Computed values

[r2SCAN meta-GGA] LaNNi [P42/mmc], Pd on the Ni site, 25% Pd: c-axis lattice parameter = 7.172 Å, average distance from the impurity site to the 2 nearest atoms = 2.043 Å, relative variation of the volume per atom = 2.835 %
[MACE-MPA-0 (machine-learned potential)] BiNOTh2 [I-4m2]: compression modulus = 91 GPa
[r2SCAN meta-GGA] CdHgO2 [R-3m], (11-20) facet, 5.2 Å film: conduction band minimum below the vacuum level = 4.15 eV
[WC] BeSe4Zn3 [I-42m], (100) facet, 11.0 Å film: conduction band minimum below the vacuum level = 4.91 eV
[HSE06 hybrid DFT] GeSiSn2 [I-42d], (110) facet, 6.4 Å film, hydrogen-capped: calculated min. direct gap = 1.977 eV
[r2SCAN meta-GGA] Ca3RhSr [P-1], (001) facet, 14.1 Å film: work function = 2.62 eV
[r2SCAN meta-GGA] CaCuLaPd [F-43m], Sr on the La site, 1 in 8: a = 7.194 Å, average distance from the impurity site to the 8 nearest atoms = 3.228 Å, relative variation of the volume per atom = 0.310 %
[r2SCAN+D3(BJ)] Al2GaIn3N6 [C2], (100) facet, 14.9 Å film: surface formation energy = 2.14 J/m2
[r2SCAN meta-GGA] Ga2O7V2 [C2/m]: calculated band gap = 0.34 eV
[r2SCAN meta-GGA] AgS2Y [C2/m], neutral S-site vacancy (site 2 of 2), 32-atom cell: average nearest-neighbor outward relaxation at the defect site = -0.283 Å, greatest distance moved by any host atom = 0.772 Å
[GGA-PBEsol] Al2GaMn [I4/mmm]: E_form = -0.17 eV per atom
[vdW-DF-cx] Cd4ZnS3Se2 [Cm], (010) surface, 8.2 Å film (remark: doubtful: it includes the strain energy of another functional's geometry): surface formation energy = 0.51 J/m2
[r2SCAN meta-GGA] Zr3Sb4 [I4/mmm]: electronic DOS in a window of about ±0.4 eV centered on the Fermi energy = 0.473 states/eV per atom
[HSE06 hybrid DFT] Rb4SeTe [R-3m], (11-20) surface, 5.8 Å film: conduction band minimum below the vacuum level = 1.43 eV
[HSE06 hybrid DFT] AlPt6Sc [P4/mmm]: electronic DOS in a window of about ±0.4 eV centered on the Fermi energy = 0.457 states/eV per atom
[r2SCAN meta-GGA] CsBH4 (cesium borohydride), film with its surfaces parallel to the (001) planes, about 14 Å thick (on the ordered crystal's own axes), with F for the outermost H: conduction band minimum below the vacuum level = 1.21 eV
[r2SCAN+rVV10] Ge2Sb2Se5 [P-3m1], two-dimensional crystal, 2 layers: avg. NN distance rNN = 2.789 Å, thickness t measured between outermost atomic centres = 29.53 Å, mean layer spacing = 16.21 Å
[GGA-PBEsol] Cu3Au-type Pt3V, (311) facet, 5.8 Å film: surface formation energy = 2.44 J/m2
[HSE06 hybrid DFT] CTi3 [Immm]: electronic DOS in a window of about ±0.4 eV centered on the Fermi energy = 0.574 states/eV per atom
[HSE06 hybrid DFT] PdAu4Al [Amm2]: calculated band gap = 0.00 eV
[HSE06 hybrid DFT] GaLaPt2 [P63/mmc], (11-20) facet, 10.9 Å film (remark: doubtful: it includes the strain energy of another functional's geometry): surface formation energy = 1.21 J/m2
[DFT-LDA] Ti5O2 [C2/c], (001) surface, 5.4 Å film: electronic DOS in a window of about ±0.2 eV centered on the Fermi energy = 0.993 states/eV per atom
[MS1] Al4AsInP4 [Imm2], (100) facet, 7.9 Å film (remark: doubtful: it includes the strain energy of another functional's geometry): surface formation energy = 0.88 J/m2
[r2SCAN+rVV10] double perovskite La2NiO6Ti: volume per atom = 12.0 A^3/atom
[vdW-DF-cx] Al4Pt3Rh [R3]: electronic DOS in a window of about ±0.4 eV centered on the Fermi energy = 0.413 states/eV per atom
[r2SCAN+D3(BJ)-ATM] Al2O3 [C2/c], (010) surface, 5.7 Å film: surface formation energy = 1.93 J/m2 [measured: Al2O3 (phase not stated): mean surface energy 0.905 J/m² (polycrystal)]
[r2SCAN meta-GGA] ClEu2H3 [P-3m1], neutral Eu-site vacancy, 24-atom cell: net μ_spin per cell = 47 μB, maximum site-projected spin moment = 6.600 μB
[r2SCAN meta-GGA] Al2AuTi3 [P4/mmm], neutral Ti-on-Au antisite, 24-atom cell: average nearest-neighbor outward relaxation at the defect site = -0.011 Å, greatest distance moved by any host atom = 0.023 Å
[r2SCAN meta-GGA] alpha-CTa2, (11-20) facet, 4.6 Å film: surface formation energy = 3.60 J/m2
[HSE03] CoGe3La [I4mm], (100) facet, 4.3 Å film: calculated band gap = 0.00 eV [measured: bulk CoGe3La (I4mm): band gap 0 eV (a metal, no gap)]
[r2SCAN meta-GGA] LiSbF6 (lithium hexafluoroantimonate) [R-3] (remark: doubtful): a = 5.086 Å [measured: a = 5.18, c = 13.6 Å (single crystal, single-crystal XRD)]
[GGA-PBEsol] CaGePdZn2 [Imm2], (100) facet, 6.2 Å film (remark: doubtful: the cell's symmetry or starting geometry may have kept it from a lower structure): work function = 3.92 eV